{"compound": "Hf1 Li8 Te12 Th3", "space_group": "C2", "method": "r2SCAN", "atomic volume [A^3/atom]": 29}
{"compound": "Be4 O7 Te1", "space_group": "P6_3mc", "method": "r2SCAN", "atomic volume [A^3/atom]": 9, "expt.": "Be4 O7 Te1 (F-43m): volume 9.06 Å³/atom (diffraction)"}
{"compound": "F2 Ge1", "space_group": "P2_12_12_1", "method": "r2SCAN+rVV10", "atomic volume [A^3/atom]": 15, "expt.": "volume 16.73 Å³/atom (diffraction)"}
{"compound": "Al17 H3 P18", "space_group": "Cm", "method": "r2SCAN", "atomic volume [A^3/atom]": 20}